Calculated properties

| formula | space group | system | method | result | measured |
|---|---|---|---|---|---|
| sulvanite-type copper tantalum selenide | P$\bar{4}$3m | +2.4% uniaxial strain along [111] | r²SCAN+D3(BJ) | electron effective mass m* 1.05 mₑ | - |
| Pd$_{2}$Mg$_{3}$ | P$\bar{3}$m1 | on the lattice of Pd2In3 | LDA (VWN) | D(E) averaged from about 0.2 eV below to about 0.2 eV above E$_{F}$ 0.387 states/eV per atom | - |
| Mg$_{2}$Zn$_{3}$O$_{5}$ | R3m | +2.4% biaxial strain in the (0001) plane | SCAN | calculated E$_{g}$^dir 1.623 eV | Zn0.6Mg0.4O (alloy, wurtzite, P63mc): optical gap 4.35 eV (film, 298 K, approximate, excitonic absorption edge, barrier layers, optical transmittance) |
| AlNbO4 | Pbcn | - | r²SCAN+D3(BJ)-ATM | calculated E$_{g}$^dir 3.325 eV | - |
| Fe$_{2}$PtNi | Pmmm | - | PBE | D(E) averaged from about 0.2 eV below to about 0.2 eV above E$_{F}$ 0.603 states/eV per atom; average v$_{F}$ 4.255 10⁵ m/s; spin polarisation of the electronic states near the Fermi level -41.47 %; maximum local spin moment 2.694 μ_B | - |
| CoAuAl$_{3}$ | P3m1 | -2% uniaxial strain along [0001] | EAM (force field) | E$_{strain}$ 1.985 meV per atom; σ (uniaxial, tension positive) -1.912 GPa | - |
| SbB$_{3}$N$_{4}$ | C2/m | - | rev-vdW-DF2 | D(E) averaged from about 0.4 eV below to about 0.4 eV above E$_{F}$ 0.096 states/eV per atom | - |
| cubic SrNbO$_{3}$ | - | - | WC | average volume per atom 13.1 Å^3/atom | SrNbO3 (Pnma): volume 13.07 Å³/atom (diffraction) |